First-principles data

| Compound | Space group | System | Method | Remark | Result | observed |
|---|---|---|---|---|---|---|
| HgZnS2 | Cm | - | DFT (r2SCAN) | - | mean atomic volume 22.6 Å³ per atom | - |
| Nb3V2Ni13 | Cmmm | - | DFT (PBE) | - | unit cell dimension a 3.622 Å; lattice constant b 33.64 Å; c-axis length 3.590 Å | - |
| GeSiN2O | P21 | (100) in-plane biaxial strain of -3% | GLLB-SC | - | m_e* 0.45 m0 | - |
| Ga2NAs | Cm | -1% biaxial strain in the (001) plane | DFT (PBEsol) | - | mean atomic volume 16.3 Å³ per atom | - |
| PtPd | I41/amd | - | r²SCAN+rVV10 | - | N(E) within ~0.2 eV of E_F 1.893 states/eV per atom; average Fermi velocity 2.718 10⁵ m/s | - |
| SrCd2As2 | P-3m1 | (0001) in-plane biaxial strain of +2.4% | PET-MAD-S 1.6 (machine-learned potential) | - | frequency of the lowest Γ-point optical mode (negative values denote imaginary frequencies) 59.94 cm^-1 | - |
| VSe2 | - | two-dimensional crystal, +1.5% in-plane biaxial strain | DFT (PBEsol) | not the ground state | spin polarization near the Fermi level -11.67 %; max. atomic spin moment m_s 0.466 Bohr magnetons; energy difference ΔE with respect to the unstrained lattice 3.674 meV atom⁻¹; avg. in-plane σ_2D (tension > 0) 1.257 N/m | - |
| AuHO2 | - | two-dimensional crystal, uniaxial strain ε_xx = +1.5%, x ∥ shortest lattice vector | DFT (PBE) | doubtful | unit cell dimension a 3.127 Å | - |
| Lu4ZrO4Se4 | C2/m | - | DFT (PBEsol) | - | theoretical smallest direct gap 0.658 eV | - |
| Pb2ZrNbO6 | P4/mmm | under 4 GPa | SevenNet-l3i5 (machine-learned potential) | - | mean atomic volume 14.1 Å³ per atom | - |
| Mg6Zn2CN | P4/mmm | +0.8% biaxial strain in the (100) plane | PBE+D3 | - | theoretical bandgap 0.00 eV | - |
| Pd2GeSi | Pmn21 | - | DFT (PBE) | - | mean atomic volume 15.8 Å³ per atom | - |
| SnSi7 | P3m1 | - | PET-OMat-S (machine-learned potential) | - | formation energy 0.09 eV/atom | - |
| alpha-Ti | P63/mmc | -0.5% biaxial strain in the (0001) plane | DFT (PBE) | - | out-of-plane strain normal to (0001) 0.426 % | - |
| InGaBSb3 | P3m1 | - | PET-OMAD-S (machine-learned potential) | - | bulk modulus K 55 GPa | - |
| BaFe2PAs | I4mm | - | MACE-MPA-0 (machine-learned potential) | - | mean atomic volume 18.8 Å³ per atom | - |
| TaRuO4 | P21/c | - | MACE-MPA-0 (machine-learned potential) | - | frequency of the lowest Γ-point optical mode (negative values denote imaginary frequencies) -84.38 cm^-1 | - |
| HfZr4NbN6 | Cm | -3% biaxial strain in the (001) plane | DFT (PBEsol) | - | mean atomic volume 11.0 Å³ per atom | - |
| Na2ZnSiO4 | C2221 | - | LAK | doubtful: it includes the strain energy of another functional's geometry | formation energy -2.43 eV/atom | - |
| GeBiInS4 | I-4m2 | - | DFT (LDA) | - | mass per unit volume 5.711 g/cm³; mean NN distance 2.641 Å; unit cell dimension a 5.400 Å; c-axis length 10.46 Å; average distance from the In site to its 6 nearest neighbors 2.660 Å | - |
| W2MoS6 | - | two-dimensional crystal, uniaxial strain ε_yy = +0.8%, y in-plane and ⊥ shortest lattice vector | DFT (PBE) | - | valence band maximum below the vacuum level 5.63 eV | - |
| TiVO4 | Cmmm | - | DFT (PBE) | - | N(E) within ~0.2 eV of E_F 0.483 states/eV per atom; spin polarization near the Fermi level 99.61 %; max. atomic spin moment m_s 0.765 Bohr magnetons | - |
| RuFe | R-3m | - | DFT (PBEsol) | not the ground state | net spin moment 0.98 Bohr magnetons per atom | - |
| SnMoS4 | P-6m2 | +0.75% biaxial strain in the (0001) plane | PBE+D3(BJ) | - | mean atomic volume 19.7 Å³ per atom | - |
| wurtzite BN | - | - | DFT (PBEsol) | - | formation energy -1.37 eV/atom | formation enthalpy -263.2 kJ/mol (powder, 298.15 K, fluorine bomb calorimetry) |
| KFe2Se3 | Cmcm | - | DFT (PBE) | doubtful | mean NN distance 2.554 Å; lattice constant b 11.82 Å | a = 9.357, b = 11.551, c = 5.627 Å (powder, on the paper's own axes) |
| MgZn4Se2Te3 | I-4m2 | - | PET-MAD-S 1.6 (machine-learned potential) | without LO-TO splitting | ω_max(Γ) 311 cm^-1 | - |
| bulk Janus 3R-MoSSe | - | - | PBE+D3(BJ) | - | formation energy -0.84 eV/atom | - |
| MnZnS2 | Cm | (001) in-plane biaxial strain of +1.5% | DFT (PBE) | - | net spin moment 0.00 Bohr magnetons per atom | - |
| cubic GaAs | - | - | PW91 | - | mean atomic volume 23.7 Å³ per atom | volume 22.59 Å³/atom (diffraction) |
| ZnCd2Se2Te | P3m1 | - | PET-OMAD-S (machine-learned potential) | - | second-order elastic constant C44 14.12 GPa; VRH Poisson's ratio 0.349; polycrystalline longitudinal elastic wave velocity v_l 3.578 km/s; isotropic aggregate V_S 1.724 km/s; Debye temperature from elastic wave velocities 189.9 K | - |
| gamma-Sn3N4 | - | - | DFT (PBE) | doubtful | harmonic mean of the directional hole effective masses 0.836 m0 | - |